Simulation summary

Sc2TiPtN [P4/mmm] | r²SCAN | formation energy from the elements -1.38 eV atom⁻¹
BaPdSiZn$_2$ [I4mm], strained +3% in shear between [110] and [001] | rVV10 | electronic DOS in a window of about ±0.2 eV centered on the Fermi energy 0.467 states/eV per atom | strain energy per atom 1.854 meV atom⁻¹ | stress in shear 0.925 GPa
CaWO4 [I41/a] | vdW-DF-cx | volume per atom 12.9 Å³ per atom; vs observed: volume 13.02 Å³/atom (298 K, diffraction)
Al$_4$O$_{10}$SnTi [Amm2] | DFT-LDA | volume per atom 10.4 Å³ per atom
RbZnP [P63/mmc] | r2SCANh | calculated bandgap 1.59 eV
Cd$_4$SeTe$_3$ [Pm], -0.5% isotropic strain within the (001) plane | TPSSh | calculated bandgap 1.25 eV
InS$_4$Sb [C2/m] | GGA-PBEsol | lowest zone-centre optic mode frequency (negative when imaginary) 66.53 cm^-1
rhombohedral Sb2Te3 [R-3m] | SCAN+rVV10 | volume per atom 32.3 Å³ per atom; vs observed: volume 31.97 Å³/atom (302 K, diffraction)
SeTeZn$_2$ [R3m] | rVV10 (remark: without LO-TO splitting) | maximum zone-center phonon frequency (no LO-TO splitting) 214 cm^-1
Al$_3$Cl$_4$InO$_4$ [Fmm2] | r2SCAN+D3(BJ) (remark: doubtful) | hole eff. mass (directional harmonic avg.) 2.184 m0
Cl$_6$Rb$_3$Y [R$\bar{3}$] | HSE | volume per atom 36.3 Å³ per atom
BeSe$_3$TeZn$_3$ [P3m1] | DD-RSH-CAM | calculated minimum direct energy gap 2.166 eV
Sr2ZnSi [Amm2] | GGA-PBEsol | lowest zone-centre optic mode frequency (negative when imaginary) 95.29 cm^-1
BaCu2 [Fd-3m], on the lattice of BaPd2 | HSE | electronic DOS in a window of about ±0.2 eV centered on the Fermi energy 0.248 states/eV per atom
Co$_2$MoTaW$_2$ [Fmm2] | r²SCAN | electronic DOS in a window of about ±0.2 eV centered on the Fermi energy 0.824 states/eV per atom | orientationally averaged unscreened plasma frequency 3.120 eV | ρ$_{0λ}$ averaged over transport directions 13.71 10⁻¹⁶ Ω m²
LaCo3Pd2 [Cmmm] | HSE (remark: doubtful: the cells may be in different spin or electronic states, so their differences needn't come from the stated change) | total magnetic moment per atom 0.95 μ_B/atom
SrCaO2 [I41/amd] | GGA-PBEsol (remark: without LO-TO splitting) | maximum zone-center phonon frequency (no LO-TO splitting) 348 cm^-1
CrGa [Cmcm] | HSE12s (remark: doubtful: it relaxed to a cell whose proportions differ from the given one's by over 8%) | volume per atom 17.0 Å³ per atom; vs observed: CrGa (R-3m): volume 13.78 Å³/atom (diffraction)
B8 barium monoxide, -1% isotropic strain within the (10$\bar{1}$0) plane | AM05 | strain energy per atom 1.778 meV atom⁻¹ | average in-plane stress (tensile positive) -1.413 GPa
Mg$_5$O$_6$Zn [P$\bar{3}$m1], at a pressure of 20 GPa | r²SCAN | volume per atom 8.5 Å³ per atom
Ag$_2$ScY [Fm$\bar{3}$m] | GGA-PBEsol | lowest zone-centre optic mode frequency (negative when imaginary) 65.48 cm^-1
Zr2SSe2Te [Cm], -1.5% uniaxial strain along [010], other dimensions held | HSE06+D3(BJ) | electronic DOS in a window of about ±0.2 eV centered on the Fermi energy 0.062 states/eV per atom | strain energy per atom 2.051 meV atom⁻¹ | applied uniaxial stress (σ > 0 for tension) -1.764 GPa
Al$_4$O$_{10}$TiZr [Amm2] | HSE (remark: without LO-TO splitting) | maximum zone-center phonon frequency (no LO-TO splitting) 884 cm^-1
IrLiSnZr [F$\bar{4}$3m] | AM05 (remark: without LO-TO splitting) | maximum zone-center phonon frequency (no LO-TO splitting) 391 cm^-1